Calculated properties

| Formula | Space group | System | Functional | Remark | Result | experiment |
|---|---|---|---|---|---|---|
| SnIn2Pd4Ca | R-3m | - | DFT-PBEsol | - | frequency of the lowest Γ-point optical mode (negative values denote imaginary frequencies) 36.24 cm-1 | - |
| Sr2Cu3O5 | Cmmm | -0.8% uniaxial strain along [100] | DFT-r2SCAN | - | a-axis length 3.884 angstrom; b-axis lattice constant 19.42 angstrom; c 3.476 angstrom; theoretical density 5.649 g/cc; average distance from each atom to its closest neighbor 2.045 angstrom; smallest first-neighbour distance of copper 1.891 angstrom | Sr2Cu3O5 (Cmmm): a = 3.929 Å (290 K, powder X-ray diffraction, on the paper's own axes) |
| SnPb7S8 | Fm-3m | - | GW (G0W0 from r2SCAN) | - | calculated direct band gap 0.189 eV | - |
| Ta2VO6 | P42/mnm | - | DFT-r2SCAN | not the ground state | mean atomic volume 12 Å^3/atom | volume = 11.05 Å³/atom (diffraction) |
| hcp Sc | P63/mmc | - | BEEF-vdW | - | mean atomic volume 24 Å^3/atom | volume = 25.00 Å³/atom (diffraction) |
| WSSe | P3m1 | P3m1 order with 13% unlike pairs | HSE06+D3 | - | a-axis length 3.205 angstrom; c 19.35 angstrom; theoretical density 8.534 g/cc; average distance from each atom to its closest neighbor 2.447 angstrom | - |
| BaLuMn2O6 | P4/mmm | - | DFT-HSE06 | - | DOS within ~0.2 eV of E_F 0.084 states/eV per atom; spin polarisation in the vicinity of the Fermi level 100 %; max. atomic spin moment m_s 3.022 μB | - |
| Ni3PtCa2 | R-3m | - | DFT-PBEsol | - | frequency of the lowest Γ-point optical mode (negative values denote imaginary frequencies) 125.9 cm-1 | - |
| MgMnNb6 | Pm-3 | - | PET-OMat-S (machine-learned potential) | - | bulk modulus K 164 GPa | - |
| RuTiZrSr3O9 | Amm2 | - | DFT-HSE06 | - | calculated band-gap energy 0.0 eV | - |
| Fr2KI3 | P-3m1 | P-3m1 order with 17% unlike pairs | DFT-HSE06 | - | theoretical density 4.225 g/cc; average distance from each atom to its closest neighbor 3.823 angstrom; a-axis length 5.413 angstrom; c 26.82 angstrom | - |
| Ca3MgZn2N2Sb2 | Pm | on the lattice of Ca3MgZn2N2As2 | DFT-PBEsol | - | optical reflectivity at a wavelength of 589 nm 39.62 %; n at 589 nm 4.244; k (589 nm) 0.785; n at 193 nm 1.327; k (193 nm) 2.003 | - |